Computed values

According to RPBE, CuAu-ordered GaAlN2 (-1.5% (110) biaxial strain) has a calculated E_gap of 2.75 eV.

At the r2SCAN meta-GGA level, O2 Sn1 (space group P63/mmc) shows a calculated E_gap of 2.41 eV. In the lab, O2 Sn1 (P42/mnm) shows a band gap of 3.5 eV (n-type electrode).

According to GW (G0W0 from PBEsol), h-MgO (space group P63/mmc) has a calculated E_gap of 5.68 eV. In the lab, MgO (Fm-3m) shows a band gap of 7.6 eV.

According to HSE06@PBE, a 2D form of Ga1 N1 has a calculated E_gap of 3.41 eV.

At the DFT (PBEsol) level, FeCoNi (space group P2/m) shows a calculated E_gap of 0.00 eV.

According to DFT (PBEsol), Co1 Mn1 Sn2 (space group Fm-3m) (remark: not the ground state) has a calculated E_gap of 0.00 eV.

At the HSE06@PBE level, Se3 W1 (space group Pbca) shows a calculated E_gap of 0.77 eV.

According to HSE06@PBE, InAlBN3 (space group P3m1) has a calculated E_gap of 1.15 eV.

According to WC, Y3Sc2InSb6 (space group P3m1) has a calculated E_gap of 0.00 eV.

At the HSE06 hybrid DFT level, hexagonal La2O3 (space group P-3m1) shows a calculated E_gap of 5.34 eV. Measurements on it find a band gap of 5.4 eV (single crystal, optical absorption edge).

At the DFT (PBEsol) level, Al2 Rh1 Ru1 (space group P2/m) (ordered P4/mmm structure) shows a calculated E_gap of 0.00 eV.

At the DFT (PBE) level, O5 Sb1 Ta1 (space group Cmcm) (external pressure of 3 GPa) shows a calculated E_gap of 1.42 eV.

At the vdW-DF-cx level, Ag1 Ge1 Li1 O3 (space group Pmm2) (-0.5% strain applied along the [001] axis) shows a calculated E_gap of 0.59 eV.

At the DFT-LDA level, Sc3GaAs4 (space group P3m1) (on the lattice of In3GaAs4) shows a calculated E_gap of 0.76 eV.

According to DFT (PBE), MgMn3S4 (space group P-3m1) (at 1.5 GPa) (remark: doubtful: the gap is so narrow that the bands may be crossed or inverted) has a calculated E_gap of 0.08 eV.

According to PBE0@PBE, Hg2 Te3 Zn1 (space group C2) (+2% (001) biaxial strain) has a calculated E_gap of 1.83 eV.

According to PBE+D3, AgCuSnSe3 (space group Cm) (-0.75% uniaxial strain along [100]) has a calculated E_gap of 0.00 eV.

At the HSE06 hybrid DFT level, Al1 Cu2 In1 O4 (space group P2/m) shows a calculated E_gap of 2.35 eV.

At the DFT (PBE) level, a sheet of ZrSnSe4 (+0.75% biaxial strain in its plane) shows a calculated E_gap of 0.00 eV.

According to r2SCAN meta-GGA, Al1 N1 (+2% strain applied along the [11-20] axis) has a calculated E_gap of 4.78 eV. In the lab, unstrained Al1 N1 (2H, P63mc) shows a band gap of 6.2 eV (direct).

According to HSEsol, O3 Sr1 Ti1 (space group Amm2) (external pressure of 6 GPa) has a calculated E_gap of 3.29 eV. In experiments on O3 Sr1 Ti1 (cubic perovskite) at ambient pressure, the band gap is 3.3 eV (stated as direct at zone centre).

At the DFT (PBE) level, Al2 As1 Sb1 (space group R3m) (constrained to the Ga2AsSb lattice) shows a calculated E_gap of 0.44 eV.

According to RPBE, Cu1 Lu2 Na1 O4 (space group I-4m2) (remark: doubtful: the gap is so narrow that the bands may be crossed or inverted) has a calculated E_gap of 0.11 eV.

At the DFT (PBE) level, Nb1 Si4 Ti1 (space group F222) (external pressure of 2.5 GPa) shows a calculated E_gap of 0.00 eV.

At the HSE06@PBE level, low cristobalite (SiO2) (+2.4% (001) biaxial strain) shows a calculated E_gap of 7.20 eV. In the lab, unstrained SiO2 (phase not stated) shows a band gap of 9.0 eV (300 K).

At the HSE06 hybrid DFT level, YMoSe3 (space group P3m1) (+3.6% biaxial strain in the (0001) plane) shows a calculated E_gap of 0.00 eV.

At the DFT (PBEsol) level, θ-Al2O3 (space group C2/m) (+4.5% [010] uniaxial strain, lateral dimensions fixed) shows a calculated E_gap of 3.98 eV. When unstrained Al2O3 (θ, C2/m) is measured, the band gap is 7.4 eV.

At the PBEsol0 level, Mg2TiSiO6 (space group R3) shows a calculated E_gap of 5.84 eV.

According to MS2, Ge2 Pb1 Sn1 Te5 (space group P3m1) has a calculated E_gap of 0.00 eV.

According to DFT (PBEsol), As3 Ba4 (space group I-43d) (-3% strain applied along the [001] axis) has a calculated E_gap of 0.00 eV.

According to r²SCAN+rVV10, TeSiO4 (space group Cmmm) has a calculated E_gap of 0.36 eV.

At the r2SCAN meta-GGA level, Be3 In1 P1 Sb2 (space group P-6m2) shows a calculated E_gap of 0.00 eV.